DFT (PBEsol) run on Zr3N4 (R-3m) finished: V/N = 12.0 Å^3/atom; vs experiment: Zr3N4 (I-43d): volume = 10.94 Å³/atom (diffraction)
DFT (PBEsol) run on WGeSi (F222) finished: V/N = 14.1 Å^3/atom
DFT (PBEsol) run on SrCoIn2 (Cmcm) finished: V/N = 22.5 Å^3/atom
DFT (PBEsol) run on Al6SbAsTe4 (C2/m) finished: V/N = 22.9 Å^3/atom
DFT (LDA) run on RbKZn2As2 (P-3m1) finished: V/N = 25.7 Å^3/atom
MACE-MPA-0 (machine-learned potential) run on BaSrAuO2I (C2/m) finished: V/N = 27.7 Å^3/atom
MS0 run on cubic antiperovskite Ba3SnO finished: V/N = 32.7 Å^3/atom; vs experiment: volume = 32.34 Å³/atom (diffraction)
LAK run on W3Ru (Pm-3n) (remark: doubtful: the pseudopotential, basis or grid may have caused an error) finished: V/N = 15.7 Å^3/atom
optPBE-vdW run on ZnRh3 (I4/mmm) finished: V/N = 14.1 Å^3/atom
DFT (r2SCAN) run on K2N2Cl (C2/m) finished: V/N = 23.5 Å^3/atom
DFT (PBEsol) run on Mn5Ge (P-3m1) finished: V/N = 11.2 Å^3/atom
HSE06+D3(BJ) run on ordered Zr0.5Ti0.5Se2 (P2/m), -3% biaxial strain in the (100) plane finished: V/N = 21.0 Å^3/atom; vs experiment: unstrained Zr0.5Ti0.5Se2 (P2/m): volume = 23.13 Å³/atom (diffraction)
HSE12 run on La2SSeH2 (P-3m1) finished: V/N = 18.7 Å^3/atom
DFT (r2SCAN) run on ordered Ag5Si0.5Ge0.5 (Imm2) finished: V/N = 17.1 Å^3/atom
DFT (PBEsol) run on Ti2VSi2 (P4/mbm), -1% uniaxial strain along [110] finished: V/N = 14.1 Å^3/atom
HISS run on CdSe (P3_121) (remark: doubtful) finished: V/N = 25.3 Å^3/atom; vs experiment: CdSe (P63mc): volume = 28.05 Å³/atom (diffraction)
SCAN run on Ta4AlC2As (P-6m2) finished: V/N = 14.0 Å^3/atom
MACE-MPA-0 (machine-learned potential) run on BaSr3Bi2O (Immm) finished: V/N = 34.0 Å^3/atom
rVV10 run on V2PtS2Se4 (P3m1) finished: V/N = 20.6 Å^3/atom
MACE-MPA-0 (machine-learned potential) run on La2PtAl3 (R-3m) finished: V/N = 21.4 Å^3/atom
HISS run on In4AlN2Sb3 (R3m) finished: V/N = 24.6 Å^3/atom
r2SCAN+D3(BJ) run on SiS (Cmc2_1) finished: V/N = 22.1 Å^3/atom
DFT (PBEsol) run on Mg2ZrO4 (C2/m) finished: V/N = 12.9 Å^3/atom
DFT (PBEsol) run on Rh2PdSb (I4/mmm) finished: V/N = 15.2 Å^3/atom